| Formula | Symmetry | System | lab value | Functional | Remark | net spin moment [μ_B/atom] |
|---|---|---|---|---|---|---|
| LaMnSi | P4/nmm, #129 | - | saturation moment per atom = 0.08 μB (PbFCl type) | r2SCAN+D3(BJ) | - | 0.65 |
| FeRh₃AlGa | I4/mmm, #139 | - | - | LDA | - | 0.66 |
| VGaF₆ | R3̄, #148 | - | - | HSE06 | - | 0.25 |
| FeCoNi | I4mm | - | Fe0.3333Co0.3333Ni0.3333 (alloy, Fm-3m): saturation moment per atom = 1.7 μB (5 K, SQUID magnetometry) | LDA | - | 1.54 |
| Pd₄CuIn | P3m1, #156 | - | - | PBEsol | doubtful | 0.05 |
| SrCr2C2 | I4/mmm | -0.5% biaxial strain in the (001) plane | - | r2SCAN | - | 0.78 |
| TiCoGe | P6̄2m, #189 | uniaxially strained by -1.2% along [112̄0] | - | r2SCAN | - | 0.17 |
| LaIrCoO6 | P312 | - | - | LDA | - | 0.25 |
| AgNi₂VS₄ | P4̄2m, #111 | uniaxially strained by -1.2% along [110] | - | optB86b-vdW | - | 0.21 |
| CoNi₂Ga | P4/mmm, #123 | - | - | WC | - | 0.49 |
| TiPtCu₂ | P4/mmm, #123 | in the HfPtCu₂ lattice | - | PBEsol | - | 0.19 |
| Co2B | I4/mcm | +1.6% biaxial strain in the (001) plane | unstrained Co2B (I4/mcm): saturation moment per atom = 0.507 μB (printed per 3d atom) | optB88-vdW | - | 0.60 |
| Ni₅Al | Cmmm, #65 | - | - | PBEsol | - | 0.21 |
| VPbO₂ | R3̄m, #166 | uniaxially strained by +2% along [112̄0] | - | BEEF-vdW | - | 0.45 |
| SrMoF₆ | C2/m, #12 | ε_biax = +1.5% in the (100) plane | - | OFR2 | - | 0.25 |
| VPt₂Al | Fm3̄m, #225 | - | - | r2SCAN+rVV10 | - | 0.59 |